First-principles data

Compound  Space group  System  Theory  Result  measured
EuSmB<sub>4</sub>C<sub>8</sub>  P4/mmm  -  PBE+U  length of lattice vector a 4.426 Å; lattice constant c 7.267 Å  -
CdHfAs<sub>2</sub>O<sub>8</sub>  I-4m2  -1.6% equibiaxial strain in (001)  GGA-PBEsol  length of lattice vector a 6.771 Å; lattice constant c 6.233 Å; ρ 6.610 g/cm³; avg. NN distance r<sub>NN</sub> 1.782 Å; shortest center-to-vertex distance in the O coordination polyhedron 1.704 Å; maximum first-shell bond length around oxygen 1.710 Å  -
NbVWS<sub>8</sub>  Cm  at 3 gigapascals  r2SCAN+D3(BJ)  length of lattice vector a 22.42 Å; unit-cell parameter b 4.402 Å; lattice constant c 5.460 Å; ρ 3.600 g/cm³; avg. NN distance r<sub>NN</sub> 2.179 Å; shortest center-to-vertex distance in the V coordination polyhedron 1.997 Å  -
CsNbF<sub>6</sub>  R-3  ε_[0001] = -0.5%, uniaxial  GGA-PBEsol  length of lattice vector a 7.985 Å; lattice constant c 8.093 Å; ρ 3.788 g/cm³; avg. NN distance r<sub>NN</sub> 2.056 Å; shortest center-to-vertex distance in the Nb coordination polyhedron 1.905 Å; maximum first-shell bond length around niobium 1.905 Å  unstrained CsNbF6 (R-3): a = 7.866, c = 8.162 Å (diffraction structure determination)
BiSbTe3  R3m  -  PBE+D3(BJ)  length of lattice vector a 4.322 Å; lattice constant c 29.97 Å; ρ 7.331 g/cm³; avg. NN distance r<sub>NN</sub> 3.058 Å; shortest center-to-vertex distance in the Te coordination polyhedron 3.007 Å; maximum first-shell bond length around tellurium 3.228 Å  -
TaNb<sub>6</sub>N<sub>7</sub>  R-3  -  GGA-PBEsol  length of lattice vector a 8.224 Å; lattice constant c 7.542 Å; ρ 9.433 g/cm³; avg. NN distance r<sub>NN</sub> 2.148 Å  -
MgZnSnSe4  C2/m  -  GGA-PBE  length of lattice vector a 13.24 Å; unit-cell parameter b 7.861 Å; lattice constant c 6.862 Å; ρ 4.941 g/cm³; avg. NN distance r<sub>NN</sub> 2.550 Å; conventional unit cell angle β 99.34 deg  -
InAl<sub>2</sub>PAs<sub>2</sub>  Imm2  +1.2% equibiaxial strain in (010)  GGA-PBE  length of lattice vector a 4.157 Å; unit-cell parameter b 12.18 Å; lattice constant c 5.875 Å; ρ 3.903 g/cm³; avg. NN distance r<sub>NN</sub> 2.454 Å; shortest center-to-vertex distance in the P coordination polyhedron 2.385 Å  -
Be<sub>5</sub>Fe<sub>2</sub>Al<sub>4</sub>  C2/m  -1.2% equibiaxial strain in (001)  GGA-PBE  length of lattice vector a 7.445 Å; unit-cell parameter b 4.320 Å; lattice constant c 7.853 Å; ρ 3.595 g/cm³; avg. NN distance r<sub>NN</sub> 2.289 Å; shortest center-to-vertex distance in the Al coordination polyhedron 2.456 Å  -
SnSb<sub>2</sub>Se<sub>2</sub>Te<sub>2</sub>  R-3m  +1.6% equibiaxial strain in (0001)  r²SCAN  length of lattice vector a 4.326 Å; lattice constant c 37.54 Å; ρ 6.349 g/cm³; avg. NN distance r<sub>NN</sub> 2.985 Å; shortest center-to-vertex distance in the Sb coordination polyhedron 3.009 Å; maximum first-shell bond length around antimony 3.199 Å  -
ordered InTe<sub>0.5</sub>S<sub>0.5</sub>  Ima2  at 3 gigapascals  r²SCAN  length of lattice vector a 6.729 Å; unit-cell parameter b 8.010 Å; lattice constant c 8.029 Å; ρ 5.976 g/cm³; avg. NN distance r<sub>NN</sub> 2.781 Å; shortest center-to-vertex distance in the Te coordination polyhedron 2.801 Å  -
orthorhombic Co<sub>2</sub>P  -  -  GGA-PBEsol  length of lattice vector a 5.411 Å; unit-cell parameter b 3.469 Å; lattice constant c 6.532 Å; ρ 8.064 g/cm³; avg. NN distance r<sub>NN</sub> 2.164 Å; shortest center-to-vertex distance in the P coordination polyhedron 2.127 Å  a = 5.67 Å (oP12, on the paper's own axes), density 7.55 g/cm³ (X-ray)
Zn5Ga  P-6m2  -3% uniaxial strain along [1-100]  GGA-PBEsol  length of lattice vector a 2.619 Å; lattice constant c 14.62 Å; ρ 7.469 g/cm³; avg. NN distance r<sub>NN</sub> 2.619 Å; shortest center-to-vertex distance in the Zn coordination polyhedron 2.619 Å; maximum first-shell bond length around zinc 3.099 Å  -
Mn<sub>3</sub>Ni<sub>3</sub>Sn<sub>2</sub>  Amm2  +1.2% equibiaxial strain in (001)  GGA-PBEsol  length of lattice vector a 4.251 Å; unit-cell parameter b 5.401 Å; lattice constant c 9.232 Å; ρ 9.060 g/cm³; avg. NN distance r<sub>NN</sub> 2.513 Å; shortest center-to-vertex distance in the Ni coordination polyhedron 2.479 Å  -
ordered Sc<sub>0.6</sub>In<sub>0.4</sub>N  Immm  at 5 gigapascals  LDA  length of lattice vector a 3.166 Å; unit-cell parameter b 4.484 Å; lattice constant c 15.73 Å; ρ 6.464 g/cm³; avg. NN distance r<sub>NN</sub> 2.203 Å; shortest center-to-vertex distance in the N coordination polyhedron 2.159 Å  -
BaCaTi<sub>2</sub>O<sub>6</sub>  P4/mmm  -  GGA-PBEsol  length of lattice vector a 3.918 Å; lattice constant c 7.817 Å; ρ 5.109 g/cm³; avg. NN distance r<sub>NN</sub> 2.099 Å  -